{"compound": "Sr2Ca2Sb2O", "space_group": "Imm2", "method": "B3LYP+D4", "calculated widest gap in the density of states around EF [eV]": 2.033, "calculated E_LUMO − E_HOMO [eV]": 2.033}
{"compound": "chalcopyrite CuInSe2", "space_group": "I-42d", "method": "HSEsol", "calculated widest gap in the density of states around EF [eV]": 0.640, "calculated E_LUMO − E_HOMO [eV]": 0.640, "experimental value": "band gap 1.04 eV (chalcopyrite)"}
{"compound": "monoclinic Sc3In2N5", "space_group": "No. 12", "system": "tin-on-scandium substitution (SnSc) (site 1 of 2), 1 of 9 replaced", "method": "DFT-LDA", "calculated widest gap in the density of states around EF [eV]": 1.387, "calculated E_LUMO − E_HOMO [eV]": 0.000}
{"compound": "tetragonal GeO", "space_group": "No. 129", "system": "neutral oxygen vacancy (VO), 32-site supercell", "method": "r²SCAN", "calculated widest gap in the density of states around EF [eV]": 0.476, "calculated E_LUMO − E_HOMO [eV]": 0.476}
{"compound": "wurtzite AlAs", "space_group": "No. 186", "system": "germanium-on-aluminum substitution (GeAl), 1 of 24 replaced", "method": "GGA-PBE", "calculated widest gap in the density of states around EF [eV]": 1.095, "calculated E_LUMO − E_HOMO [eV]": 0.000, "experimental value": "undoped AlAs (zinc blende, F-43m): band gap 2.15 eV (300 K, indirect)"}
{"compound": "orthorhombic Mg3FeF8", "space_group": "No. 65", "system": "neutral fluorine vacancy (VF) (site 3 of 3), 24-site supercell", "method": "GGA-PBEsol", "calculated widest gap in the density of states around EF [eV]": 0.913, "calculated E_LUMO − E_HOMO [eV]": 0.021}
{"compound": "trigonal SbAlSe3", "space_group": "No. 156", "method": "HSE06@PBE", "calculated widest gap in the density of states around EF [eV]": 1.333, "calculated E_LUMO − E_HOMO [eV]": 1.333}
{"compound": "tetragonal BeSO4", "space_group": "No. 82", "method": "GGA-PBE", "calculated widest gap in the density of states around EF [eV]": 7.018, "calculated E_LUMO − E_HOMO [eV]": 7.018}
{"compound": "Al2PSb", "space_group": "P-4m2", "method": "rSCAN", "calculated widest gap in the density of states around EF [eV]": 0.914, "calculated E_LUMO − E_HOMO [eV]": 0.914}
{"compound": "zinc-blende InP", "space_group": "F-43m", "system": "neutral P-on-In antisite, 32-atom cell", "method": "PBE0@PBE", "calculated widest gap in the density of states around EF [eV]": 1.257, "calculated E_LUMO − E_HOMO [eV]": 1.257, "experimental value": "undoped InP (zinc blende, F-43m): band gap 1.34 eV (300 K)"}
{"compound": "2H-SiC", "space_group": "P63mc", "system": "Al substituting for Si, under -0.5% of biaxial strain in the (0001) plane, 25% Al", "method": "GGA-PBE", "remark": "doubtful: the cells may be in different spin or electronic states, so their differences needn't come from the stated change", "calculated widest gap in the density of states around EF [eV]": 1.527, "experimental value": "undoped SiC (2H, P63mc): band gap 3.2 eV"}
{"compound": "trigonal MgCdZn2O4", "space_group": "No. 156", "system": "neutral oxygen vacancy (VO) (next to 1 Mg and 3 Zn), 32-site supercell", "method": "HSE06@PBE", "calculated widest gap in the density of states around EF [eV]": 1.043, "calculated E_LUMO − E_HOMO [eV]": 1.043}
{"compound": "hexagonal KSnAs", "space_group": "No. 186", "method": "HSE06@PBE", "calculated widest gap in the density of states around EF [eV]": 0.687, "calculated E_LUMO − E_HOMO [eV]": 0.687, "experimental value": "band gap 0.65 eV (powder, diffuse reflectance)"}
{"compound": "monoclinic BiSb3Se3Te3", "space_group": "No. 8", "system": "arsenic-on-selenium substitution (AsSe) (next to 3 Bi and 3 Sb), 1 of 9 replaced", "method": "PBEsol+D3", "calculated widest gap in the density of states around EF [eV]": 0.211, "calculated E_LUMO − E_HOMO [eV]": 0.000}
{"compound": "orthorhombic Li2AgCl3", "space_group": "No. 71", "system": "neutral silver self-interstitial (Ag_i), 30-site supercell", "method": "GGA-PBEsol", "calculated widest gap in the density of states around EF [eV]": 2.066, "calculated E_LUMO − E_HOMO [eV]": 0.000}
{"compound": "monoclinic H2CoO2", "space_group": "No. 12", "method": "B3LYP", "calculated widest gap in the density of states around EF [eV]": 4.036, "calculated E_LUMO − E_HOMO [eV]": 4.036, "largest atomic spin magnetic moment [μ_B]": 2.702}
{"compound": "orthorhombic MgZn3O4", "space_group": "No. 38", "method": "DFT-LDA", "calculated widest gap in the density of states around EF [eV]": 1.069, "calculated E_LUMO − E_HOMO [eV]": 1.069, "experimental value": "MgZn3O4 (alloy, P63mc): band gap 3.83 eV (film, optical absorption)"}
{"compound": "trigonal HfSnS4", "space_group": "No. 156", "system": "selenium-on-sulfur substitution (SeS) (site 2 of 4), 1 of 16 replaced", "method": "HSE06@PBE", "calculated widest gap in the density of states around EF [eV]": 1.841, "calculated E_LUMO − E_HOMO [eV]": 1.841}
{"compound": "trigonal InGaAlSb3", "space_group": "No. 156", "system": "silicon-on-antimony substitution (SiSb) (next to 1 Al and 3 Ga), 1 of 12 replaced", "method": "mBJ", "calculated widest gap in the density of states around EF [eV]": 0.684, "calculated E_LUMO − E_HOMO [eV]": 0.000}
{"compound": "Ba2SrTi3O9", "space_group": "Pm", "method": "HSE", "calculated widest gap in the density of states around EF [eV]": 3.672, "calculated E_LUMO − E_HOMO [eV]": 3.672}
{"compound": "orthorhombic Ba2SnTiO6", "space_group": "No. 38", "system": "neutral barium vacancy (VBa), 30-site supercell", "method": "HSEsol", "calculated widest gap in the density of states around EF [eV]": 3.263, "calculated E_LUMO − E_HOMO [eV]": 0.000, "largest atomic spin magnetic moment [μ_B]": 0.233}
{"compound": "monoclinic GaAl5As6", "space_group": "No. 8", "method": "MS2", "calculated widest gap in the density of states around EF [eV]": 1.848, "calculated E_LUMO − E_HOMO [eV]": 1.848}
{"compound": "tetragonal Ca6PBiCl6", "space_group": "No. 123", "method": "GGA-PBE", "calculated widest gap in the density of states around EF [eV]": 1.696, "calculated E_LUMO − E_HOMO [eV]": 1.696}
{"compound": "Ga6Al12P3Si2As13", "space_group": "P3", "system": "far pair", "method": "GGA-PBE", "remark": "doubtful: the moment doesn't fit the electron count, so bands are partly filled on this k-mesh", "calculated widest gap in the density of states around EF [eV]": 0.857, "calculated E_LUMO − E_HOMO [eV]": 0.000}
{"compound": "tetragonal CaLaAlO4", "space_group": "No. 107", "method": "HSE06@PBE", "calculated widest gap in the density of states around EF [eV]": 4.945, "calculated E_LUMO − E_HOMO [eV]": 4.945}
{"compound": "orthorhombic GeSi5", "space_group": "No. 44", "system": "neutral silicon self-interstitial (Si_i), 30-site supercell", "method": "rev-vdW-DF2", "calculated widest gap in the density of states around EF [eV]": 0.501, "calculated E_LUMO − E_HOMO [eV]": 0.000}
{"compound": "1T-HfS2", "system": "iodine-on-sulfur substitution (IS), +1.6% biaxial strain in the (0001) plane, 1/18 doping", "method": "DFT-LDA", "calculated widest gap in the density of states around EF [eV]": 1.049, "calculated E_LUMO − E_HOMO [eV]": 0.000, "experimental value": "undoped HfS2 (P-3m1): band gap 2.0 eV (indirect)"}
{"compound": "cubic GeSi5N8", "space_group": "No. 216", "method": "HSE", "calculated widest gap in the density of states around EF [eV]": 4.836, "calculated E_LUMO − E_HOMO [eV]": 4.836}
{"compound": "AlN", "space_group": "I4/mmm", "system": "neutral O interstitial, under -2% of biaxial strain in the (001) plane, 32-atom cell", "method": "HSE06+D3(BJ)", "calculated widest gap in the density of states around EF [eV]": 5.806, "calculated E_LUMO − E_HOMO [eV]": 5.806, "experimental value": "undoped AlN (wurtzite, P63mc): band gap 6.2 eV (300 K, direct)"}
{"compound": "zinc-blende AlP", "space_group": "No. 216", "system": "lead-on-aluminum substitution (PbAl), 1 of 16 replaced", "method": "PW91", "calculated widest gap in the density of states around EF [eV]": 1.209, "calculated E_LUMO − E_HOMO [eV]": 0.000, "experimental value": "undoped AlP (F-43m): band gap 2.45 eV (300 K, indirect)"}
{"compound": "monoclinic SiGe3S8", "space_group": "No. 5", "method": "GGA-PBE", "calculated widest gap in the density of states around EF [eV]": 1.548, "calculated E_LUMO − E_HOMO [eV]": 1.548}
{"compound": "orthorhombic Si3GeO8", "space_group": "No. 65", "method": "HSE06@PBE", "calculated widest gap in the density of states around EF [eV]": 6.070, "calculated E_LUMO − E_HOMO [eV]": 6.070}